Simulation summary

- B2 TiRu in Pm-3m: r2SCAN meta-GGA density of states within about 0.2 eV of the Fermi energy 0.239 states/eV per atom, ⟨vF⟩ 6.696 10⁵ m/s, intraband plasma frequency ωp (isotropic average) 4.707 eV, ρ × λ (directional average) 16.58 10⁻¹⁶ Ω m²
- titanium indium boride Ti2InB in P63/mmc, lattice fixed to that of Ti2InC: r2SCAN meta-GGA density of states within about 0.2 eV of the Fermi energy 0.529 states/eV per atom
- Ta3Sn in Pm-3n: WC density of states within about 0.2 eV of the Fermi energy 1.130 states/eV per atom
- NaCl-type lanthanum monotelluride: DFT-LDA density of states within about 0.2 eV of the Fermi energy 0.675 states/eV per atom, ⟨vF⟩ 6.539 10⁵ m/s, Voigt–Reuss–Hill shear modulus 24.47 GPa, VRH-averaged elastic modulus E 65.36 GPa, elastic stiffness coefficient c11 172.6 GPa, elastic stiffness coefficient c12 13.17 GPa
- titanium mononitride, under 3 GPa: RPBE density of states within about 0.2 eV of the Fermi energy 0.437 states/eV per atom, ⟨vF⟩ 6.837 10⁵ m/s, intraband plasma frequency ωp (isotropic average) 7.562 eV, ρ × λ (directional average) 6.098 10⁻¹⁶ Ω m²; vs experimental value: TiN (Fm-3m) at ambient pressure: plasma energy 7 eV
- hcp sodium: DFT (PBE) density of states within about 0.2 eV of the Fermi energy 0.440 states/eV per atom, ⟨vF⟩ 11.23 10⁵ m/s, Voigt–Reuss–Hill shear modulus 4.04 GPa, VRH-averaged elastic modulus E 10.46 GPa, elastic stiffness coefficient c11 14.27 GPa, elastic stiffness coefficient c12 6.40 GPa; vs experimental value: Na (bcc, Im-3m): shear modulus 2.53 GPa (298 K), Young's modulus 6.79 GPa
- SnCu intermetallic in P63/mmc, lattice fixed to that of AlCu: DFT-LDA density of states within about 0.2 eV of the Fermi energy 0.406 states/eV per atom, ⟨vF⟩ 9.719 10⁵ m/s
- NbRuPtCu in P4mm, on the lattice of NbRuPtAl: DFT (PBEsol) density of states within about 0.2 eV of the Fermi energy 0.884 states/eV per atom, ⟨vF⟩ 3.766 10⁵ m/s, intraband plasma frequency ωp (isotropic average) 5.479 eV, in-plane Drude plasma frequency 6.034 eV, c-axis Drude plasma frequency 4.153 eV, ρ × λ (directional average) 7.636 10⁻¹⁶ Ω m²
- Ba-122 (Ba-122): SCAN density of states within about 0.2 eV of the Fermi energy 0.581 states/eV per atom
- rock-salt indium monotelluride: PBE+D3 density of states within about 0.2 eV of the Fermi energy 0.482 states/eV per atom, ⟨vF⟩ 9.620 10⁵ m/s, intraband plasma frequency ωp (isotropic average) 6.592 eV, ρ × λ (directional average) 12.01 10⁻¹⁶ Ω m²
- rock-salt ZrC in Fm-3m, at 16 GPa: DFT (PBEsol) density of states within about 0.2 eV of the Fermi energy 0.147 states/eV per atom, Voigt–Reuss–Hill shear modulus 194.2 GPa, VRH-averaged elastic modulus E 478.7 GPa, elastic stiffness coefficient c11 634.0 GPa, elastic stiffness coefficient c12 130.9 GPa, elastic stiffness coefficient c44 163.1 GPa; vs experimental value: ZrC (Fm-3m) at ambient pressure: shear modulus 172 GPa (single crystal, 298 K), Young's modulus 395 GPa (298 K); ZrC (cubic, Fm-3m) at ambient pressure: C11 472 GPa (single crystal, 298 K), C12 98.7 GPa (single crystal, 298 K); ZrC (rock salt, Fm-3m) at ambient pressure: C44 159.3 GPa (single crystal)
- ordered Zr0.5Hf0.5N in R-3m: DFT (PBEsol) density of states within about 0.2 eV of the Fermi energy 0.309 states/eV per atom, ⟨vF⟩ 8.687 10⁵ m/s, Voigt–Reuss–Hill shear modulus 165.9 GPa, VRH-averaged elastic modulus E 415.2 GPa, elastic stiffness coefficient c11 489.7 GPa, elastic stiffness coefficient c12 155.1 GPa
- SiTiN2 in R-3m: r2SCAN meta-GGA density of states within about 0.2 eV of the Fermi energy 0.155 states/eV per atom, ⟨vF⟩ 4.006 10⁵ m/s
- B11 AgZr, +2.4% [110] uniaxial strain: DFT (PBEsol) density of states within about 0.2 eV of the Fermi energy 0.569 states/eV per atom, ⟨vF⟩ 4.651 10⁵ m/s, intraband plasma frequency ωp (isotropic average) 4.497 eV, ρ × λ (directional average) 12.89 10⁻¹⁶ Ω m², total energy per atom referenced to zero strain 5.096 meV per atom, stress along the uniaxial loading direction (positive for tension) 3.384 GPa
- L12 Pt3Sn in Pm-3m, +1% biaxial strain in the (001) plane: DFT (PBEsol) density of states within about 0.2 eV of the Fermi energy 0.289 states/eV per atom, ⟨vF⟩ 3.238 10⁵ m/s, intraband plasma frequency ωp (isotropic average) 2.306 eV, in-plane Drude plasma frequency 2.201 eV, c-axis Drude plasma frequency 2.502 eV, ρ × λ (directional average) 33.14 10⁻¹⁶ Ω m²
- lanthanum aluminum germanide in I41md, (001)-plane biaxial strain: +3.6%: r2SCAN meta-GGA density of states within about 0.2 eV of the Fermi energy 0.269 states/eV per atom, intraband plasma frequency ωp (isotropic average) 2.203 eV, ρ × λ (directional average) 53.79 10⁻¹⁶ Ω m², basal-plane resistivity scaling figure of merit (ρ0λ) 45.09 10⁻¹⁶ Ω m², ρ × λ parallel to the c axis 87.58 10⁻¹⁶ Ω m², total energy per atom referenced to zero strain 21.90 meV per atom
- OsO2 in P42/mnm, +3% biaxial strain in the (001) plane, other dimensions held: DFT (PBEsol) density of states within about 0.2 eV of the Fermi energy 0.582 states/eV per atom, intraband plasma frequency ωp (isotropic average) 3.312 eV, in-plane Drude plasma frequency 3.275 eV, c-axis Drude plasma frequency 3.385 eV, ρ × λ (directional average) 13.70 10⁻¹⁶ Ω m², basal-plane resistivity scaling figure of merit (ρ0λ) 14.27 10⁻¹⁶ Ω m²
- Nb2InC in P63/mmc, on the lattice of Nb2AlC: rev-vdW-DF2 density of states within about 0.2 eV of the Fermi energy 0.414 states/eV per atom
- AuLi intermetallic in P63/mmc: DFT (PBE) density of states within about 0.2 eV of the Fermi energy 0.242 states/eV per atom
- D022 TiAl3 in I4/mmm: DFT (PBE) density of states within about 0.2 eV of the Fermi energy 0.441 states/eV per atom, ⟨vF⟩ 4.597 10⁵ m/s
- strontium aluminum silicide SrAl2Si2 in P-3m1: r2SCAN meta-GGA density of states within about 0.2 eV of the Fermi energy 0.087 states/eV per atom
- calcium zinc antimonide CaZn2Sb2 in P-3m1, (0001)-plane biaxial strain: +2%: AM05 (remark: doubtful) density of states within about 0.2 eV of the Fermi energy 0.059 states/eV per atom
- YZn intermetallic in Pm-3m, lattice fixed to that of YCd: DFT-LDA density of states within about 0.2 eV of the Fermi energy 1.169 states/eV per atom, ⟨vF⟩ 3.001 10⁵ m/s
- aluminum, +2% strain along the [001] axis, no transverse cell relaxation: r2SCAN meta-GGA density of states within about 0.2 eV of the Fermi energy 0.369 states/eV per atom, ⟨vF⟩ 15.01 10⁵ m/s, intraband plasma frequency ωp (isotropic average) 12.35 eV, in-plane Drude plasma frequency 12.26 eV, c-axis Drude plasma frequency 12.53 eV, ρ × λ (directional average) 5.358 10⁻¹⁶ Ω m²; vs experimental value: unstrained Al (Fm-3m): plasma energy 12.5 eV (Drude fit to optical data), plasma energy 14.98 eV, plasma energy 12.5 eV (298 K, intraband Drude strength, optical), product of resistivity and mean free path 7.6 10⁻¹⁶ Ω m² (single crystal, by Fuchs' model, residual resistivity against thickness)
- tantalum hafnium carbide TaHfC2 in P-3m1: DFT (PBE) density of states within about 0.2 eV of the Fermi energy 0.282 states/eV per atom, ⟨vF⟩ 6.221 10⁵ m/s
- potassium metal in Im-3m, +2% strain along the [110] axis, no transverse cell relaxation: DFT (PBE) density of states within about 0.2 eV of the Fermi energy 0.742 states/eV per atom, ⟨vF⟩ 8.340 10⁵ m/s
- hexagonal close-packed strontium: DFT (PBE) density of states within about 0.2 eV of the Fermi energy 1.380 states/eV per atom, ⟨vF⟩ 2.695 10⁵ m/s
- C15 TaV2 in Fd-3m: DFT (PBEsol) density of states within about 0.2 eV of the Fermi energy 1.304 states/eV per atom, intraband plasma frequency ωp (isotropic average) 3.483 eV, ρ × λ (directional average) 8.556 10⁻¹⁶ Ω m²
- MoWCSi in Pmm2: vdW-DF2 density of states within about 0.2 eV of the Fermi energy 0.519 states/eV per atom, ⟨vF⟩ 3.434 10⁵ m/s
- fluorite-type LaH2 in Fm-3m: DFT (PBEsol) density of states within about 0.2 eV of the Fermi energy 0.319 states/eV per atom, ⟨vF⟩ 5.061 10⁵ m/s, Voigt–Reuss–Hill shear modulus 32.75 GPa, VRH-averaged elastic modulus E 84.41 GPa, elastic stiffness coefficient c11 91.67 GPa, elastic stiffness coefficient c12 54.03 GPa
- L12 InPt3: SCAN density of states within about 0.2 eV of the Fermi energy 0.660 states/eV per atom, ⟨vF⟩ 4.144 10⁵ m/s
- CuAl3 intermetallic in Cmmm: DFT (PBE) density of states within about 0.2 eV of the Fermi energy 0.349 states/eV per atom, ⟨vF⟩ 10.54 10⁵ m/s